First-principles data

DFT-PBEsol run on Rh₂ZnAl (#225), +2% uniaxial strain along [001], other dimensions held finished: average DOS within approximately ±0.2 eV of the Fermi level = 0.289 states/eV per atom, ⟨vF⟩ = 7.494 10⁵ m/s, E_strain = 5.006 meV/atom, uniaxial tensile stress (negative in compression) = 5.929 GPa
DFT-r2SCAN run on HfZrMoRh (#216) finished: formation enthalpy = -0.49 eV/atom
DFT-r2SCAN run on BiPO₄ (bismuth(III) phosphate) (#63) finished: volume = 13.4 Å3/atom [experiment: BiPO4 (P21/m): volume = 13.44 Å³/atom (diffraction)]
TPSSh run on zircon-type ZrSiO₄, +2% biaxial strain in the (110) plane, other dimensions held finished: calculated minimum direct band gap = 5.844 eV
DFT (LDA) run on Cu₂HgI₄ (cuprous mercuric iodide) (#111) finished: volume = 30.7 Å3/atom [experiment: volume = 32.40 Å³/atom (diffraction)]
DFT-PBEsol run on CdS (cadmium(II) sulfide) (#186) (remark: without LO-TO splitting) finished: maximum zone-center phonon frequency (no LO-TO splitting) = 296 cm⁻¹ [experiment: CdS (F-43m): highest zone-centre phonon = 246 cm⁻¹ (film, 4.1 nm, 100 K, in situ resonant Raman)]
DFT-HSE06 run on L10 FePt (P4/mmm), +3% uniaxial strain along [100] (remark: doubtful) finished: E_strain = 8.472 meV/atom
DFT-PBEsol run on KMg2GaO4 (I-42m) finished: compression modulus = 90 GPa
rVV10 run on Nb3Te2 (I4/mmm) finished: frequency of the lowest Γ-point optical mode (negative values denote imaginary frequencies) = 51.47 cm⁻¹
DFT (LDA) run on SnGeO₄ (#47), +4.5% uniaxial strain along [100] finished: calculated minimum direct band gap = 0.673 eV
BEEF-vdW run on Na₃Ag₂AuCl₆ (#12) finished: electron effective mass m* = 0.60 mₑ
PET-OMat-S (machine-learned potential) run on Cu2CdO4 (I41/amd) finished: frequency of the lowest Γ-point optical mode (negative values denote imaginary frequencies) = 40.50 cm⁻¹
DFT-PBEsol run on SrMg2InSn (I4mm), +3.6% shear strain between [110] and [001] finished: frequency of the lowest Γ-point optical mode (negative values denote imaginary frequencies) = 69.39 cm⁻¹
MN15-L run on InAl₂P₂As (#44) (remark: doubtful) finished: hole effective mass (harmonic mean over directions) = 0.518 mₑ
DFT-r2SCAN run on Pd₄PtAg₄ (#139), +1% uniaxial strain along [001] finished: average DOS within approximately ±0.2 eV of the Fermi level = 0.469 states/eV per atom, E_strain = 0.386 meV/atom, uniaxial tensile stress (negative in compression) = 0.695 GPa
DFT-HSE06 run on BaScCu₂Ge₂ (#164) finished: average DOS within approximately ±0.2 eV of the Fermi level = 0.308 states/eV per atom
DFT-PBEsol run on CsBrF₂ (#58), at 4 GPa (remark: without LO-TO splitting) finished: maximum zone-center phonon frequency (no LO-TO splitting) = 453 cm⁻¹
AK13 run on wurtz-kesterite Ag₂ZnSiS₄ finished: mean high-frequency relative permittivity = 5.059, isotropically averaged refractive index n(λ → ∞) = 2.249
DFT-PBEsol run on Mg₃SnS₂Te₂ (#156), at 6 GPa finished: volume = 25.9 Å3/atom
DFT (LDA) run on Ti₃Ir₂CuGa₂Al (#38) finished: calculated energy gap = 0.00 eV
DFT-PBEsol run on SiGe (P-3m1), +1.5% biaxial strain in the (0001) plane finished: E_strain = 5.590 meV/atom, average in-plane stress (tensile positive) = 2.777 GPa
DFT-HSE06 run on Si₄GeSn₃ (#160), -1% biaxial strain in the (0001) plane finished: average DOS within approximately ±0.2 eV of the Fermi level = 0.131 states/eV per atom, E_strain = 2.294 meV/atom, average in-plane stress (tensile positive) = -1.328 GPa
DFT-PBEsol run on TiPdIrAu (#119) finished: calculated energy gap = 0.00 eV
TM run on CaAgCu (#129) (remark: doubtful: it includes the strain energy of another functional's geometry) finished: formation enthalpy = -0.01 eV/atom